Simulation summary

Compound & Symmetry & System & measured & Method & Remark & Result \\
\hline
BaSr2FeO5 & Immm & spins ferromagnetic & - & SCAN+rVV10 & - & density of states within about 0.2 eV of the Fermi level 0.264 states/eV per atom; spin polarisation near the Fermi level -82.70 % \\
Ru$_2$N & I4$_1$/amd, tetragonal & - & - & HSE06 hybrid DFT & - & density of states within about 0.2 eV of the Fermi level 0.814 states/eV per atom \\
AlB2-type CrB2 & P6/mmm & +1% biaxial strain in the (0001) plane & unstrained CrB2 (hexagonal C32 (AlB2-type), P6/mmm): ordered moment = 0.5 μB (single crystal, for Cr, neutron scattering) & vdW-DF2 & - & density of states within about 0.2 eV of the Fermi level 0.752 states/eV per atom; mean Fermi velocity 2.845 10⁵ m/s; spin polarisation near the Fermi level 38.66 %; largest spin moment on one atom 1.245 μB \\
BaLaSn$_2$O$_6$ & P4/mmm, tetragonal & - & - & MS2 & doubtful & density of states within about 0.2 eV of the Fermi level 0.482 states/eV per atom \\
PtAl$_4$Pb & P4/mmm, tetragonal & - & - & HSE06 hybrid DFT & - & density of states within about 0.2 eV of the Fermi level 0.209 states/eV per atom \\
Lu$_2$AsSb & R-3m, rhombohedral & using the Y$_2$AsSb cell parameters & - & HSE06 hybrid DFT & - & density of states within about 0.2 eV of the Fermi level 0.083 states/eV per atom \\
PdSnS$_4$ & P2/m, monoclinic & - & - & LDA (VWN) & - & density of states within about 0.2 eV of the Fermi level 0.084 states/eV per atom \\
MoSnS$_2$Se$_2$ & C2/m, monoclinic & using the HfSnS$_2$Se$_2$ cell parameters & - & HSE06 hybrid DFT & - & density of states within about 0.2 eV of the Fermi level 0.280 states/eV per atom \\